Simulation summary

compound  space group  system  functional  remark  result  measured
SbI3  -  sheet, -1.6% biaxial strain in its plane  HSE06@PBE  -  calculated VBM–CBM gap 2.85 eV  -
tetragonal ReRh  P4/mmm, tetragonal  -  PET-OMAD-S (machine-learned potential)  -  compression modulus 324 GPa  -
rhombohedral GeSi3  R3m, rhombohedral  -  DFT (r2SCAN)  -  cell volume per atom 20.7 Å³ per atom  -
orthorhombic PbCd4Se5  Imm2, orthorhombic  -0.75% biaxial strain in the (010) plane  DFT-PBE  -  direction-averaged hole mass m_h (harmonic mean) 2.316 m₀; ΔE vs. the undeformed cell 0.663 meV atom⁻¹; mean in-plane stress (negative in compression) -0.356 GPa  -
PbO  -  2D slab  DFT-PBE  -  calculated VBM–CBM gap 2.50 eV  -
orthorhombic RuPtCu2Al8  C222, orthorhombic  -  DFT-PBE  -  cell volume per atom 15.5 Å³ per atom  -
orthorhombic CaPbZrTiO6  Aem2, orthorhombic  -  DFT (LDA)  doubtful  CBM effective mass 0.75 m₀  -
tetragonal TiO2  P4_2/nmc, tetragonal  -  DFT-PBE  -  CBM effective mass 0.72 m₀  TiO2 (anatase, I41/amd): electron mass 1 m_e (single crystal)
KMnSbO4  R-3  -  DFT (r2SCAN)  -  maximum local spin moment 4.500 μ_B  -
tetragonal BaCaTi2O6  P4/mmm, tetragonal  -2.4% biaxial strain in the (110) plane  SevenNet-l3i5+D3(BJ) (machine-learned potential)  -  ΔE vs. the undeformed cell 16.06 meV atom⁻¹; mean in-plane stress (negative in compression) -9.146 GPa  -
InAl3As4  R3m  -  optB88-vdW  -  CBM effective mass 0.07 m₀  -
rhombohedral In3GaSb4  R3m, rhombohedral  -  DFT-PBE  -  cell volume per atom 34.9 Å³ per atom  -
SrTiO3  R3m  -  DFT (r2SCAN)  -  ΔH_f -3.48 eV atom⁻¹  SrTiO3 (Pm-3m): formation enthalpy -1672.4 kJ/mol (298 K)
hexagonal Sc4GeAlC2  P-6m2, hexagonal  +3% uniaxial strain along [0001]  PET-OMat-S (machine-learned potential)  -  cell volume per atom 17.7 Å³ per atom  -
hexagonal ZrCrN2  P-6m2, hexagonal  -  DFT-PBEsol  not the ground state  net magnetic moment μ 0.72 μ_B/atom  -
FeCoNiAl  P4mm  +4.5% shear strain between [100] and [001]  DFT (LDA)  -  net magnetic moment μ 1.03 μ_B/atom  -
GeSb2S2Te2  -  sheet, +0.8% biaxial strain in its plane  HSE06@PBE  doubtful  valence band maximum below the vacuum level 6.63 eV  -
trigonal Cd3Be3SSe5  P3m1, trigonal  -4.5% biaxial strain in the (0001) plane  PET-MAD-S 1.6+D3(BJ) (machine-learned potential)  -  ΔE vs. the undeformed cell 31.75 meV atom⁻¹; mean in-plane stress (negative in compression) -5.578 GPa  -
hexagonal LaTiAl4  P6/mmm, hexagonal  +4.5% uniaxial strain along [11-20]  DFT-PBEsol  -  calculated VBM–CBM gap 0.00 eV  -
TiMo3Se4Te4  -  sheet  PBE+SOC  doubtful  WF 5.24 eV  -
orthorhombic NiSi  Cmmm, orthorhombic  -  MACE-MPA-0 (machine-learned potential)  -  ΔH_f -0.28 eV atom⁻¹  NiSi (Pnma): formation enthalpy -0.447 eV/atom
hexagonal LaPd5  P6/mmm, hexagonal  -1.5% biaxial strain in the (0001) plane  DFT (r2SCAN)  -  unit-cell parameter a 5.268 Å; c-axis lattice parameter 4.531 Å; volumetric mass density 10.23 g/cm^3; mean nearest-neighbour (NN) spacing 2.733 Å; minimum first-shell distance around Pd 2.634 Å; longest Pd bond length in the first coordination shell 2.728 Å  unstrained LaPd5 (P6/mmm): a = 5.3, c = 4.431 Å (diffraction)
Hf3ZrO8  P-4m2  +3% biaxial strain in the (110) plane, other dimensions held  DFT-PBEsol  -  CBM effective mass 1.02 m₀  -
AgNaCl2  R-3m  -  PBE+D3  -  ΔH_f -1.25 eV atom⁻¹  -